Computed values

With HSEsol, we obtain for orthorhombic LaO4Ta a theoretical band gap Eg of 5.0 eV. With HSE06, we obtain for Al3As4Ga2P in #44 a theoretical band gap Eg of 2.0 eV. Calculations on Al2KNbO6 in #146 with r2SCAN+D3(BJ) yield a theoretical band gap Eg of 3.5 eV. With r2SCAN+rVV10+SOC, we obtain for C4HfSiTi6 in #187 (with the lattice vectors of Ti6AlSiC4) a theoretical band gap Eg of 0.0 eV. Calculations on S2SeTeZn4 in #25 with BEEF-vdW (remark: doubtful: it relaxed to a cell whose proportions differ from the given one's by over 8%) yield a theoretical band gap Eg of 1.5 eV. With rVV10, we obtain for AlCuNi4P in #123 a theoretical band gap Eg of 0.0 eV. Calculations on CsCuGe2 in #131 with RS-DDH yield a theoretical band gap Eg of 1.6 eV. Calculations on Hg2Mg3S3Te2 in #160 with r2SCAN yield a theoretical band gap Eg of 0.0 eV. Calculations on B20 RuGe in P213 with WC (remark: doubtful: the gap is so narrow that the bands may be crossed or inverted) yield a theoretical band gap Eg of 0.1 eV. When it is measured, the band gap is 0.15 eV (B20 cubic, ceramic, electrical resistivity). Calculations on BrI4Li5 in #139 with mBEEF yield a theoretical band gap Eg of 5.4 eV. Calculations on AlAsGa2N2 in #8 (with the lattice vectors of Ga2AlN2P) with PBEsol yield a theoretical band gap Eg of 0.0 eV. Calculations on BaMo2O8Pb in #82 with RS-DDH yield a theoretical band gap Eg of 5.1 eV. With HSE06+D3(BJ), we obtain for 3R-NbSe2 a theoretical band gap Eg of 0.0 eV. As measured, NbSe2 (trigonal prismatic polymorph) has a band gap of 0 eV (a metal, no gap). Calculations on O6SbScZn2 in #146 (+2.4% uniaxial deformation along [0001]) with MVS yield a theoretical band gap Eg of 3.6 eV. Calculations on Ca3OSi in #74 with HSE06 yield a theoretical band gap Eg of 0.6 eV. Experimentally, it has a band gap of 0.87 eV (powder, diffuse reflectance). With HSE06, we obtain for chalcopyrite CuInS2 in #122 ((100) in-plane biaxial strain of -2%) a theoretical band gap Eg of 1.3 eV. In experiments on unstrained CuInS2 (I-42d), the band gap is 1.5 eV (optical absorption and thermoreflectance). Calculations on NaLi2AcP2 in P-3m1 with DD-RSH-CAM yield a theoretical band gap Eg of 1.5 eV. Calculations on SrLa2AlC in P4/mmm (on the lattice of SrLa2AlO) with r2SCAN+D4 yield a theoretical band gap Eg of 0.0 eV. Calculations on GaInLi2Se2Te2 in #5 with HSE06 yield a theoretical band gap Eg of 2.5 eV. With GW (G₀W₀@HSE06), we obtain for Ca4F4SSe in #12 a theoretical band gap Eg of 5.5 eV. Calculations on Mg2OS in #59 ((001) in-plane biaxial strain of -0.8%) with r2SCAN yield a theoretical band gap Eg of 3.9 eV. Calculations on O5Ta2 in #65 (Cmmm starting structure) with r2SCAN yield a theoretical band gap Eg of 2.7 eV. Experimentally, O5Ta2 (phase not stated) has a band gap of 4.0 eV (approximate). With r2SCAN, we obtain for Be3Se4Zn in #215 (12 GPa) a theoretical band gap Eg of 2.9 eV. Calculations on AgBaLaS3 in #63 (+3% uniaxial deformation along [001]) with r2SCAN+SOC yield a theoretical band gap Eg of 2.2 eV. With HSE06, we obtain for Ge2SSe3Sn2 in #6 ((001) in-plane biaxial strain of +3%) a theoretical band gap Eg of 1.5 eV. Calculations on PbS3SnTl2 in #8 with HSE06 yield a theoretical band gap Eg of 0.7 eV. Calculations on AlMnRu2 in #166 with N12 yield a theoretical band gap Eg of 0.0 eV. Calculations on antiperovskite Mn3NPt in #221 with PBEsol+DMFT (remark: not the ground state) yield a theoretical band gap Eg of 0.0 eV. Calculations on Ge2MgPtSr in #119 ((001) in-plane biaxial strain of +1.5%) with HSE06 yield a theoretical band gap Eg of 0.0 eV. With DD-r2SCANH+SOC, we obtain for Sr2InTaO6 in C2/m (on the lattice of Sr2GaTaO6) a theoretical band gap Eg of 7.2 eV. When unstrained Sr2InTaO6 (P21/c) is measured, the band gap is 3.84 eV (powder, diffuse reflectance). With PBEsol, we obtain for BrCl2HRb4 in #10 (+0.5% uniaxial deformation along [100]) a theoretical band gap Eg of 3.5 eV. Calculations on GeO8Ti2Zr in #82 (with the lattice vectors of Hf2ZrGeO8) with AM05 yield a theoretical band gap Eg of 2.2 eV.